DFT results

crystal; space group; method; remark; result; measured
Fe9Co4Si3; No. 215; r2SCAN; -; "largest atomic moment 2.91 μB; magnetisation 1.70 T; size of the spin polarisation at Fermi level 19 %; lead of parallel spins over the best other order 82 meV per magnetic atom"; -
FeO(OH); No. 62; r²SCAN+U; -; "largest atomic moment 3.85 μB; magnetisation 0.00 T; lead of parallel spins over the best other order -181 meV per magnetic atom"; ordered moment 3.64 μB (for Fe, 64.8 K, neutron powder diffraction), saturation magnetisation 0.0025 T (goethite, weak moment from uncompensated spins at vacancies)
NiRe2O8; P-3m1; r²SCAN+U; the magnetic order is undecided; "largest atomic moment 1.73 μB; magnetisation 0.13 T; lead of parallel spins over the best other order 0.0 meV per magnetic atom"; -
CuVI3; No. 176; r2SCAN; -; "largest atomic moment 2.63 μB; magnetisation 0.00 T; lead of parallel spins over the best other order -63 meV per magnetic atom"; -
VOCl2; Imm2; r²SCAN+U; -; "largest atomic moment 0.72 μB; magnetisation 0.00 T; lead of parallel spins over the best other order -1 meV per magnetic atom"; -
Fe3Cr8S16; No. 115; r2SCAN; -; "largest atomic moment 3.48 μB; magnetisation 0.43 T; lead of parallel spins over the best other order -111 meV per magnetic atom"; -
BaPr2NiO5; No. 71; r²SCAN+U; 4f moments left out; "largest atomic moment 1.62 μB; magnetisation 0.00 T; lead of parallel spins over the best other order -50 meV per magnetic atom"; -
GdBS3; No. 2; r2SCAN; -; "largest atomic moment 6.99 μB; magnetisation 0.77 T; lead of parallel spins over the best other order 1 meV per magnetic atom"; -